Relaxed structures from a DFT study of Br on C's site in C (Fd-3m)

They can include metastable forms and reference structures, such as a clean host or a free molecule. Learned potentials proposed many of the starting structures, and made any amorphous part.

A periodic cell (BrC127, charge -1, net moment 2 μB), relaxed in DD-RSH-CAM:
128
Lattice="7.1195 -7.1195 0 7.1195 0 7.1195 0 -7.1195 7.1195" pbc="T T T"
C 4.864 -3.96 1.347
C 3.126 -2.239 1.325
C 1.528 -0.626 1.513
C 6.509 -5.488 1.628
C 7.582 -8.477 2.246
C 3.991 -4.882 2.236
C 2.219 -3.12 2.224
C 5.75 -6.606 2.296
C 6.682 -7.542 3.12
C 8.456 -5.773 3.129
C 3.106 -4.003 3.115
C 1.324 -2.243 3.133
C 4.89 -2.219 3.108
C 3.126 -0.436 3.128
C 4.864 -5.771 3.157
C 6.685 -3.955 3.163
C 7.563 -10.234 4.004
C 9.339 -8.455 4.009
C 5.79 -8.446 4.004
C 4 -6.667 4.011
C 7.567 -6.666 4.013
C 2.219 -4.894 3.998
C 5.778 -4.879 4.027
C 3.998 -3.114 4.004
C 6.685 -2.273 4.845
C 4.864 -0.458 4.85
C 6.678 -9.342 4.896
C 4.897 -7.561 4.896
C 8.457 -7.56 4.899
C 3.126 -5.793 4.879
C 6.676 -5.779 4.902
C 10.247 -5.786 4.899
C 1.324 -3.985 4.875
C 4.891 -4.01 4.899
C 8.463 -4.007 4.896
C 3.107 -2.225 4.892
C 7.582 -11.991 5.761
C 5.79 -10.233 5.792
C 9.339 -10.228 5.783
C 4.006 -8.452 5.786
C 7.566 -8.451 5.787
C 11.111 -8.465 5.772
C 2.244 -6.663 5.763
C 5.785 -6.673 5.787
C 9.351 -6.674 5.787
C 4.003 -4.896 5.786
C 7.569 -4.896 5.786
C 5.778 -3.137 5.769
C 6.51 -0.74 6.38
C 1.528 -5.603 6.495
C 6.682 -11.117 6.695
C 4.897 -9.342 6.676
C 8.458 -9.338 6.677
C 3.114 -7.562 6.676
C 6.677 -7.562 6.675
C 10.243 -7.565 6.673
C 4.896 -5.786 6.675
C 8.462 -5.785 6.675
C 12.045 -5.804 6.693
C 3.126 -3.989 6.683
C 6.676 -4.013 6.669
C 10.247 -4.01 6.676
C 4.863 -2.269 6.661
C 8.457 -2.241 6.662
C 12.869 -8.527 7.497
Br 7.239 -13.793 7.564
C 9.364 -11.991 7.553
C 5.749 -11.941 7.63
C 4 -10.227 7.571
C 7.567 -10.224 7.572
C 11.119 -10.241 7.557
C 2.245 -8.476 7.574
C 5.785 -8.45 7.565
C 9.35 -8.451 7.563
C 4.003 -6.674 7.563
C 7.568 -6.674 7.564
C 11.137 -6.674 7.564
C 5.785 -4.898 7.562
C 9.351 -4.897 7.564
C 7.567 -3.124 7.555
C 12.045 -7.544 8.434
C 8.457 -4.01 8.45
C 6.682 -2.232 8.432
C 8.457 -11.107 8.465
C 6.676 -9.335 8.459
C 10.247 -9.338 8.451
C 4.896 -7.562 8.452
C 8.462 -7.563 8.453
C 3.114 -5.787 8.45
C 6.677 -5.786 8.452
C 10.243 -5.783 8.454
C 4.896 -4.007 8.451
C 11.125 -12.016 9.341
C 9.355 -10.225 9.343
C 12.909 -10.234 9.336
C 4.003 -8.452 9.341
C 7.569 -8.452 9.341
C 11.144 -8.445 9.334
C 5.785 -6.676 9.34
C 9.351 -6.674 9.341
C 7.566 -4.897 9.341
C 9.363 -13.804 9.364
C 7.559 -11.928 9.429
C 5.777 -10.211 9.358
C 10.243 -11.122 10.235
C 8.463 -9.341 10.231
C 12.027 -9.339 10.229
C 6.676 -7.569 10.225
C 10.247 -7.561 10.228
C 4.896 -5.787 10.231
C 8.457 -5.788 10.228
C 6.678 -4.006 10.231
C 11.119 -13.8 11.116
C 9.354 -12.014 11.132
C 12.909 -12.021 11.123
C 7.565 -10.234 11.123
C 11.135 -10.234 11.123
C 5.778 -8.468 11.1
C 9.354 -8.454 11.114
C 7.567 -6.683 11.114
C 12.027 -11.128 12.018
C 10.243 -9.346 12.012
C 8.457 -7.576 11.998
C 6.682 -5.806 12.007
C 12.869 -13.861 12.831
C 7.56 -8.54 12.818
C 11.144 -12.023 12.912
C 9.355 -10.243 12.903

A periodic cell (BrC127, charge -2, net moment 1 μB), relaxed in DD-RSH-CAM with forces of up to 0.13 eV/Å left:
128
Lattice="7.1195 -7.1195 0 7.1195 0 7.1195 0 -7.1195 7.1195" pbc="T T T"
C 4.853 -3.955 1.349
C 3.122 -2.236 1.323
C 1.542 -0.615 1.505
C 6.491 -5.482 1.633
C 7.587 -8.46 2.235
C 3.982 -4.878 2.24
C 2.215 -3.114 2.225
C 5.739 -6.599 2.3
C 6.678 -7.534 3.114
C 8.45 -5.769 3.128
C 3.097 -4 3.119
C 1.32 -2.232 3.127
C 4.885 -2.215 3.111
C 3.119 -0.427 3.13
C 4.853 -5.767 3.162
C 6.678 -3.955 3.163
C 7.561 -10.23 4.007
C 5.788 -8.441 4.003
C 9.334 -8.448 4.009
C 3.995 -6.664 4.013
C 7.561 -6.66 4.012
C 2.215 -4.893 4.005
C 5.769 -4.876 4.029
C 3.991 -3.111 4.007
C 6.675 -9.34 4.897
C 4.893 -7.558 4.896
C 8.451 -7.557 4.9
C 3.121 -5.796 4.883
C 6.67 -5.776 4.903
C 10.241 -5.783 4.901
C 1.321 -3.99 4.887
C 4.885 -4.007 4.903
C 8.457 -4.003 4.898
C 6.678 -2.268 4.851
C 3.097 -2.222 4.896
C 4.853 -0.455 4.852
C 7.59 -12.001 5.779
C 5.788 -10.234 5.796
C 9.335 -10.227 5.789
C 11.101 -8.464 5.774
C 4.003 -8.449 5.789
C 7.561 -8.448 5.789
C 2.244 -6.653 5.772
C 5.781 -6.669 5.789
C 9.344 -6.671 5.788
C 3.998 -4.892 5.789
C 7.562 -4.892 5.788
C 5.769 -3.134 5.773
C 6.49 -0.742 6.381
C 1.55 -5.601 6.503
C 6.679 -11.123 6.703
C 4.893 -9.341 6.679
C 8.452 -9.337 6.681
C 3.114 -7.558 6.68
C 6.672 -7.56 6.678
C 10.234 -7.562 6.676
C 4.893 -5.781 6.678
C 8.456 -5.781 6.677
C 12.033 -5.802 6.698
C 3.123 -3.985 6.692
C 6.67 -4.008 6.672
C 10.241 -4.006 6.679
C 4.853 -2.267 6.665
C 8.451 -2.234 6.665
C 12.859 -8.524 7.498
Br 7.181 -13.794 7.57
C 9.365 -11.992 7.55
C 5.74 -11.937 7.636
C 3.995 -10.225 7.574
C 7.562 -10.225 7.577
C 11.115 -10.235 7.56
C 2.244 -8.467 7.581
C 5.781 -8.448 7.569
C 9.343 -8.449 7.567
C 3.999 -6.67 7.567
C 7.562 -6.671 7.567
C 11.124 -6.671 7.567
C 5.781 -4.893 7.565
C 9.343 -4.893 7.567
C 7.562 -3.117 7.557
C 12.032 -7.541 8.437
C 6.678 -2.22 8.43
C 8.452 -11.107 8.469
C 6.671 -9.334 8.462
C 10.241 -9.336 8.455
C 4.892 -7.56 8.456
C 8.455 -7.56 8.457
C 3.114 -5.783 8.453
C 6.672 -5.782 8.456
C 10.234 -5.78 8.458
C 4.893 -4.001 8.455
C 8.452 -4.005 8.454
C 11.123 -12.012 9.345
C 9.348 -10.223 9.346
C 12.907 -10.228 9.338
C 3.998 -8.449 9.344
C 7.562 -8.449 9.346
C 11.132 -8.442 9.339
C 5.781 -6.673 9.345
C 9.343 -6.67 9.346
C 7.561 -4.894 9.345
C 9.363 -13.806 9.36
C 7.55 -11.928 9.427
C 5.769 -10.208 9.361
C 10.238 -11.119 10.238
C 8.457 -9.339 10.236
C 12.022 -9.335 10.231
C 6.671 -7.566 10.231
C 10.24 -7.559 10.233
C 4.893 -5.783 10.237
C 8.452 -5.784 10.234
C 6.675 -4.002 10.237
C 11.114 -13.797 11.12
C 9.347 -12.011 11.133
C 12.908 -12.02 11.132
C 7.556 -10.231 11.127
C 11.13 -10.231 11.127
C 5.769 -8.466 11.105
C 9.347 -8.45 11.121
C 7.562 -6.681 11.123
C 12.022 -11.126 12.023
C 10.238 -9.342 12.016
C 8.451 -7.573 12.007
C 6.679 -5.808 12.021
C 12.859 -13.862 12.834
C 7.55 -8.532 12.826
C 11.134 -12.02 12.915
C 9.348 -10.239 12.907

A periodic cell (BrC127, charge -3), relaxed in DD-RSH-CAM:
128
Lattice="7.1195 -7.1195 0 7.1195 0 7.1195 0 -7.1195 7.1195" pbc="T T T"
C 4.864 -3.954 1.349
C 3.131 -2.237 1.321
C 1.588 -0.654 1.545
C 6.494 -5.481 1.634
C 7.607 -8.461 2.237
C 3.993 -4.877 2.242
C 2.225 -3.114 2.226
C 5.747 -6.596 2.304
C 6.686 -7.533 3.115
C 8.46 -5.769 3.124
C 3.106 -4 3.119
C 1.325 -2.232 3.129
C 4.895 -2.215 3.112
C 3.129 -0.423 3.131
C 4.863 -5.769 3.165
C 6.688 -3.955 3.164
C 7.568 -10.23 4.008
C 5.798 -8.44 4.004
C 9.343 -8.448 4.01
C 4.007 -6.666 4.011
C 7.57 -6.661 4.011
C 2.224 -4.893 4.007
C 5.779 -4.875 4.031
C 4 -3.111 4.008
C 6.684 -9.341 4.897
C 4.902 -7.559 4.897
C 8.462 -7.557 4.901
C 3.129 -5.799 4.885
C 6.68 -5.776 4.904
C 10.251 -5.782 4.901
C 1.325 -3.99 4.888
C 4.895 -4.007 4.905
C 8.467 -4.003 4.9
C 6.688 -2.267 4.853
C 3.106 -2.221 4.898
C 4.864 -0.453 4.853
C 7.607 -12 5.779
C 5.798 -10.234 5.799
C 9.344 -10.227 5.791
C 11.113 -8.464 5.775
C 4.011 -8.447 5.792
C 7.571 -8.449 5.79
C 5.789 -6.669 5.79
C 9.354 -6.672 5.789
C 2.253 -6.647 5.775
C 4.007 -4.893 5.791
C 7.572 -4.892 5.789
C 5.779 -3.134 5.773
C 6.498 -0.738 6.385
C 1.588 -5.569 6.471
C 6.685 -11.122 6.705
C 4.902 -9.342 6.68
C 8.463 -9.337 6.681
C 3.119 -7.561 6.679
C 6.681 -7.56 6.678
C 10.246 -7.561 6.678
C 4.901 -5.782 6.679
C 8.467 -5.781 6.678
C 12.052 -5.804 6.701
C 3.131 -3.986 6.696
C 6.681 -4.007 6.673
C 10.251 -4.005 6.679
C 4.865 -2.267 6.668
C 8.462 -2.229 6.667
C 9.373 -11.994 7.545
C 12.868 -8.526 7.497
Br 7.168 -13.789 7.571
C 5.748 -11.934 7.64
C 4.008 -10.229 7.574
C 7.57 -10.226 7.578
C 11.127 -10.232 7.562
C 2.254 -8.467 7.59
C 5.789 -8.448 7.57
C 9.354 -8.449 7.567
C 4.006 -6.671 7.568
C 7.572 -6.671 7.568
C 11.139 -6.671 7.568
C 5.789 -4.894 7.566
C 9.354 -4.892 7.569
C 7.571 -3.115 7.558
C 12.052 -7.537 8.435
C 6.686 -2.22 8.431
C 8.461 -11.113 8.47
C 6.68 -9.334 8.463
C 10.25 -9.337 8.457
C 4.901 -7.56 8.457
C 8.467 -7.56 8.458
C 3.118 -5.781 8.456
C 6.681 -5.781 8.458
C 10.246 -5.78 8.459
C 4.902 -4 8.456
C 8.462 -4.005 8.455
C 11.131 -12.014 9.344
C 9.356 -10.225 9.346
C 12.917 -10.227 9.338
C 4.007 -8.449 9.345
C 7.572 -8.449 9.347
C 11.139 -8.443 9.34
C 5.789 -6.673 9.346
C 9.354 -6.67 9.347
C 7.571 -4.893 9.347
C 9.372 -13.814 9.361
C 7.558 -11.932 9.424
C 5.778 -10.207 9.363
C 10.248 -11.12 10.238
C 8.467 -9.338 10.236
C 12.03 -9.334 10.231
C 6.68 -7.565 10.232
C 10.251 -7.56 10.235
C 4.902 -5.782 10.24
C 8.462 -5.784 10.235
C 6.684 -4 10.239
C 11.127 -13.795 11.125
C 9.355 -12.013 11.131
C 12.917 -12.021 11.132
C 7.565 -10.23 11.128
C 11.139 -10.231 11.128
C 5.779 -8.466 11.106
C 9.355 -8.448 11.124
C 7.571 -6.68 11.125
C 12.03 -11.126 12.024
C 10.248 -9.341 12.017
C 8.461 -7.572 12.012
C 6.686 -5.808 12.021
C 12.868 -13.864 12.833
C 7.56 -8.528 12.832
C 11.139 -12.018 12.916
C 9.356 -10.236 12.91

A periodic cell (BrC127, charge -1), relaxed in DD-RSH-CAM with forces of up to 0.27 eV/Å left:
128
Lattice="7.1195 -7.1195 0 7.1195 0 7.1195 0 -7.1195 7.1195" pbc="T T T"
C 3.115 -2.226 1.328
C 4.857 -3.959 1.351
C 1.453 -0.532 1.423
C 6.516 -5.49 1.637
C 7.572 -8.46 2.235
C 3.986 -4.88 2.239
C 2.217 -3.112 2.226
C 5.744 -6.603 2.302
C 6.678 -7.537 3.121
C 8.453 -5.764 3.133
C 3.103 -3.999 3.117
C 1.328 -2.228 3.124
C 4.886 -2.216 3.111
C 3.113 -0.433 3.12
C 4.856 -5.767 3.162
C 6.681 -3.952 3.165
C 7.563 -10.229 4.006
C 5.789 -8.445 4.007
C 9.336 -8.45 4.007
C 3.997 -6.664 4.013
C 7.564 -6.661 4.014
C 2.22 -4.892 4.004
C 5.772 -4.877 4.029
C 3.993 -3.111 4.006
C 6.681 -2.271 4.848
C 6.678 -9.34 4.9
C 4.896 -7.558 4.897
C 8.455 -7.557 4.9
C 3.126 -5.791 4.881
C 6.673 -5.776 4.904
C 10.242 -5.783 4.901
C 1.329 -3.991 4.888
C 4.889 -4.006 4.901
C 8.459 -4.003 4.898
C 3.103 -2.222 4.894
C 4.856 -0.458 4.855
C 7.593 -12.005 5.784
C 5.793 -10.236 5.797
C 9.34 -10.227 5.788
C 11.105 -8.463 5.776
C 4.008 -8.45 5.788
C 7.564 -8.449 5.789
C 2.252 -6.653 5.768
C 5.784 -6.67 5.789
C 9.347 -6.671 5.789
C 4.003 -4.89 5.786
C 7.565 -4.893 5.788
C 5.772 -3.134 5.772
C 6.513 -0.748 6.389
C 1.537 -5.632 6.537
C 6.687 -11.125 6.704
C 4.897 -9.341 6.679
C 8.457 -9.337 6.681
C 3.121 -7.554 6.675
C 6.676 -7.559 6.678
C 10.235 -7.563 6.677
C 4.896 -5.78 6.675
C 8.458 -5.782 6.678
C 12.034 -5.805 6.7
C 3.128 -3.982 6.687
C 6.672 -4.009 6.672
C 10.242 -4.006 6.679
C 4.855 -2.268 6.664
C 8.453 -2.239 6.66
C 12.862 -8.528 7.5
Br 7.202 -13.82 7.593
C 9.374 -11.987 7.552
C 5.754 -11.943 7.635
C 3.992 -10.22 7.572
C 7.568 -10.225 7.578
C 11.117 -10.236 7.561
C 2.239 -8.459 7.563
C 5.784 -8.448 7.568
C 9.347 -8.45 7.568
C 4.005 -6.669 7.565
C 7.565 -6.671 7.568
C 11.126 -6.674 7.57
C 5.783 -4.894 7.566
C 9.346 -4.893 7.567
C 7.564 -3.12 7.557
C 12.026 -7.547 8.442
C 3.121 -5.778 8.45
C 6.677 -2.227 8.433
C 8.458 -11.103 8.471
C 6.674 -9.334 8.461
C 10.242 -9.337 8.456
C 4.895 -7.56 8.456
C 8.458 -7.561 8.457
C 6.676 -5.782 8.456
C 10.235 -5.781 8.459
C 4.896 -4.002 8.454
C 8.454 -4.005 8.454
C 11.128 -12.011 9.346
C 9.35 -10.222 9.348
C 12.908 -10.232 9.341
C 3.997 -8.448 9.343
C 7.565 -8.449 9.346
C 11.133 -8.445 9.341
C 5.784 -6.672 9.345
C 9.346 -6.672 9.347
C 7.564 -4.894 9.346
C 9.357 -13.786 9.352
C 7.557 -11.921 9.433
C 5.772 -10.208 9.36
C 10.242 -11.119 10.238
C 8.46 -9.338 10.236
C 12.024 -9.337 10.233
C 6.674 -7.565 10.231
C 10.242 -7.56 10.235
C 4.897 -5.783 10.237
C 8.456 -5.785 10.234
C 6.678 -4.004 10.237
C 11.111 -13.796 11.115
C 9.351 -12.009 11.135
C 12.912 -12.021 11.133
C 7.559 -10.231 11.126
C 11.134 -10.233 11.128
C 5.772 -8.465 11.104
C 9.35 -8.45 11.12
C 7.567 -6.682 11.123
C 12.028 -11.128 12.024
C 10.242 -9.343 12.015
C 8.457 -7.574 12.004
C 6.687 -5.808 12.024
C 12.873 -13.862 12.84
C 7.555 -8.54 12.818
C 11.141 -12.021 12.916
C 9.351 -10.24 12.905

A periodic cell (BrC127, charge -1), relaxed in DD-RSH-CAM with forces of up to 0.13 eV/Å left:
128
Lattice="7.1195 -7.1195 0 7.1195 0 7.1195 0 -7.1195 7.1195" pbc="T T T"
C 3.123 -2.235 1.327
C 4.857 -3.956 1.35
C 1.522 -0.602 1.494
C 6.503 -5.483 1.632
C 7.58 -8.465 2.24
C 3.987 -4.878 2.24
C 2.218 -3.115 2.227
C 5.746 -6.602 2.299
C 6.681 -7.536 3.12
C 8.454 -5.768 3.132
C 3.102 -4 3.119
C 1.324 -2.235 3.13
C 4.888 -2.216 3.112
C 3.122 -0.431 3.13
C 4.859 -5.768 3.161
C 6.682 -3.953 3.165
C 7.562 -10.23 4.006
C 9.337 -8.451 4.01
C 5.789 -8.443 4.005
C 3.996 -6.665 4.015
C 7.565 -6.661 4.016
C 2.217 -4.892 4.004
C 5.773 -4.876 4.029
C 3.995 -3.111 4.007
C 6.682 -2.269 4.849
C 6.676 -9.339 4.899
C 4.895 -7.558 4.898
C 8.455 -7.558 4.901
C 3.122 -5.792 4.884
C 6.673 -5.775 4.904
C 10.243 -5.783 4.901
C 1.324 -3.986 4.882
C 4.887 -4.007 4.903
C 8.459 -4.003 4.899
C 3.102 -2.223 4.896
C 4.857 -0.455 4.852
C 7.582 -11.995 5.772
C 5.788 -10.231 5.795
C 9.337 -10.227 5.788
C 11.106 -8.464 5.774
C 4.006 -8.45 5.788
C 7.563 -8.448 5.789
C 2.243 -6.663 5.769
C 5.784 -6.67 5.79
C 9.347 -6.671 5.789
C 4 -4.893 5.789
C 7.566 -4.893 5.789
C 5.773 -3.134 5.772
C 6.503 -0.739 6.381
C 1.519 -5.622 6.521
C 6.68 -11.117 6.7
C 4.895 -9.339 6.68
C 8.455 -9.336 6.68
C 3.117 -7.559 6.679
C 6.675 -7.56 6.679
C 10.238 -7.562 6.675
C 4.894 -5.781 6.677
C 8.459 -5.782 6.677
C 12.036 -5.8 6.695
C 3.123 -3.987 6.688
C 6.673 -4.009 6.671
C 10.244 -4.006 6.679
C 4.859 -2.266 6.665
C 8.455 -2.238 6.664
C 12.865 -8.524 7.499
Br 7.211 -13.789 7.565
C 9.364 -11.991 7.559
C 5.744 -11.936 7.635
C 3.995 -10.222 7.574
C 7.565 -10.222 7.575
C 11.115 -10.238 7.56
C 2.245 -8.471 7.575
C 5.783 -8.448 7.569
C 9.347 -8.447 7.566
C 4.003 -6.671 7.566
C 7.565 -6.671 7.566
C 11.13 -6.67 7.566
C 5.784 -4.894 7.565
C 9.347 -4.893 7.567
C 7.565 -3.121 7.557
C 12.035 -7.541 8.437
C 6.681 -2.226 8.432
C 8.455 -11.103 8.47
C 6.673 -9.333 8.462
C 10.243 -9.335 8.454
C 4.893 -7.56 8.456
C 8.458 -7.56 8.456
C 3.117 -5.783 8.454
C 6.675 -5.783 8.456
C 10.238 -5.779 8.458
C 4.895 -4.003 8.454
C 8.456 -4.006 8.454
C 11.125 -12.011 9.346
C 9.352 -10.221 9.348
C 12.908 -10.23 9.339
C 4 -8.45 9.345
C 7.565 -8.449 9.345
C 11.138 -8.442 9.338
C 5.783 -6.673 9.344
C 9.347 -6.67 9.344
C 7.563 -4.894 9.344
C 9.363 -13.799 9.365
C 7.556 -11.925 9.431
C 5.773 -10.208 9.361
C 10.241 -11.119 10.238
C 8.459 -9.338 10.235
C 12.025 -9.335 10.231
C 6.673 -7.566 10.23
C 10.243 -7.558 10.232
C 4.895 -5.784 10.235
C 8.455 -5.784 10.232
C 6.676 -4.004 10.235
C 11.115 -13.797 11.118
C 9.351 -12.01 11.135
C 12.908 -12.019 11.128
C 7.561 -10.231 11.127
C 11.133 -10.23 11.126
C 5.774 -8.465 11.104
C 9.351 -8.452 11.118
C 7.564 -6.68 11.119
C 12.025 -11.126 12.022
C 10.241 -9.343 12.015
C 8.454 -7.574 12
C 6.68 -5.805 12.014
C 12.864 -13.859 12.833
C 7.556 -8.536 12.822
C 11.138 -12.019 12.915
C 9.351 -10.24 12.906

A periodic cell (BrC127, charge +2, atomic moments summing to 0.7 μB), relaxed in r2SCAN with forces of up to 0.32 eV/Å left:
128
Lattice="7.1195 -7.1195 0 7.1195 0 7.1195 0 -7.1195 7.1195" pbc="T T T"
C 4.889 -3.998 1.338
C 3.15 -2.256 1.349
C 6.568 -5.685 1.44
C 1.512 -0.604 1.562
C 5.765 -6.687 2.247
C 4.005 -4.9 2.225
C 2.234 -3.132 2.233
C 7.57 -8.497 2.284
C 6.681 -7.568 3.137
C 4.89 -5.787 3.126
C 8.462 -5.789 3.138
C 3.124 -4.011 3.114
C 6.68 -4 3.125
C 1.348 -2.255 3.146
C 4.903 -2.232 3.115
C 3.15 -0.452 3.149
C 7.564 -10.235 4.009
C 5.782 -8.457 4.016
C 9.353 -8.461 4.023
C 4.014 -6.678 4.002
C 7.568 -6.677 4.02
C 2.234 -4.892 3.993
C 5.79 -4.9 4.009
C 4.01 -3.119 4.006
C 6.679 -9.342 4.902
C 4.899 -7.563 4.903
C 8.46 -7.567 4.906
C 3.151 -5.775 4.869
C 6.68 -5.787 4.903
C 10.234 -5.786 4.901
C 1.348 -3.978 4.869
C 4.903 -4.011 4.893
C 8.455 -4.005 4.902
C 6.668 -2.258 4.867
C 3.119 -2.227 4.898
C 4.865 -0.452 4.866
C 7.572 -11.961 5.749
C 2.273 -6.644 5.748
C 5.783 -10.229 5.788
C 9.353 -10.221 5.784
C 4.006 -8.453 5.792
C 7.566 -8.453 5.792
C 11.11 -8.462 5.784
C 5.79 -6.676 5.791
C 9.343 -6.674 5.792
C 4.025 -4.891 5.783
C 7.566 -4.897 5.791
C 5.781 -3.133 5.783
C 1.526 -5.55 6.515
C 6.415 -0.637 6.496
C 6.681 -11.108 6.676
C 4.9 -9.342 6.681
C 8.46 -9.339 6.678
C 3.131 -7.553 6.691
C 6.679 -7.564 6.681
C 10.229 -7.568 6.677
C 4.907 -5.784 6.679
C 8.456 -5.786 6.68
C 11.996 -5.789 6.674
C 3.153 -3.974 6.674
C 6.676 -4.012 6.679
C 10.233 -4.005 6.681
C 4.863 -2.262 6.674
C 8.444 -2.232 6.692
Br 7.658 -13.884 7.476
C 5.763 -11.996 7.558
C 9.401 -11.95 7.566
C 4.013 -10.242 7.567
C 7.569 -10.224 7.568
C 11.125 -10.237 7.571
C 2.273 -8.497 7.598
C 5.79 -8.454 7.569
C 9.343 -8.453 7.571
C 12.837 -8.507 7.564
C 4.019 -6.671 7.574
C 7.567 -6.676 7.569
C 11.112 -6.678 7.568
C 5.789 -4.897 7.571
C 9.343 -4.897 7.569
C 7.562 -3.125 7.572
C 8.463 -11.107 8.456
C 6.68 -9.342 8.458
C 10.234 -9.343 8.46
C 4.907 -7.565 8.461
C 8.456 -7.565 8.46
C 11.996 -7.572 8.456
C 3.139 -5.782 8.462
C 6.68 -5.787 8.458
C 10.232 -5.787 8.458
C 4.9 -4.006 8.46
C 8.458 -4.012 8.461
C 6.675 -2.24 8.459
C 5.79 -10.235 9.345
C 7.567 -8.454 9.348
C 5.789 -6.674 9.348
C 9.343 -6.677 9.348
C 7.565 -4.898 9.348
C 9.396 -13.798 9.41
C 7.574 -11.997 9.367
C 11.133 -12.01 9.355
C 9.348 -10.228 9.355
C 12.902 -10.239 9.354
C 4.024 -8.462 9.353
C 11.117 -8.457 9.354
C 10.237 -11.122 10.242
C 8.456 -9.342 10.24
C 12.014 -9.344 10.242
C 6.677 -7.566 10.234
C 10.233 -7.564 10.24
C 4.901 -5.786 10.239
C 8.458 -5.784 10.234
C 6.679 -4.007 10.239
C 11.124 -13.794 11.127
C 9.347 -12.01 11.136
C 12.903 -12.012 11.128
C 7.566 -10.244 11.121
C 11.123 -10.232 11.133
C 5.782 -8.462 11.112
C 9.341 -8.451 11.134
C 7.562 -6.672 11.121
C 12.014 -11.123 12.021
C 10.232 -9.34 12.025
C 8.444 -7.552 12.015
C 6.676 -5.787 12.009
C 12.841 -13.802 12.862
C 11.117 -12.011 12.907
C 9.342 -10.232 12.912
C 7.528 -8.499 12.865
